At the r2SCAN level, cubic Laves phase CaPd2 shows an electronic DOS in a window of about ±0.2 eV centered on the Fermi energy of 0.505 states/eV per atom and a melting temperature T_m of 1506 K. Measurements on it find a melting point of 1573 K. According to PBE, Mo2P5Re2Ta in Amm2 (under 2.5 GPa pressure) has an electronic DOS in a window of about ±0.2 eV centered on the Fermi energy of 0.509 states/eV per atom. At the PBE level, In3Lu2Zn3 in Pmm2 (remark: doubtful) shows an electronic DOS in a window of about ±0.2 eV centered on the Fermi energy of 0.413 states/eV per atom. According to PBE, BaBi2Cr2O in P4/mmm has an electronic DOS in a window of about ±0.2 eV centered on the Fermi energy of 0.683 states/eV per atom, a near-E_F spin polarization of 78.81 % and a largest atomic spin magnetic moment of 3.011 Bohr magnetons. According to PBE, CaKNbO6W in F-43m (under 10 GPa pressure) has an electronic DOS in a window of about ±0.2 eV centered on the Fermi energy of 0.229 states/eV per atom. According to PBE, CuNiS2Se2 in P2/m (+1.5% [001] uniaxial strain) has an electronic DOS in a window of about ±0.2 eV centered on the Fermi energy of 0.579 states/eV per atom. According to PBE+D3(BJ), Hf2Se6Ti in P-3m1 (biaxially strained by +2.4% in the (11-20) plane, cell otherwise fixed) (remark: doubtful) has an electronic DOS in a window of about ±0.2 eV centered on the Fermi energy of 0.123 states/eV per atom. At the rev-vdW-DF2 level, CoI4Ni in C2/m shows an electronic DOS in a window of about ±0.2 eV centered on the Fermi energy of 0.764 states/eV per atom, a near-E_F spin polarization of 35.88 % and a largest atomic spin magnetic moment of 1.093 Bohr magnetons.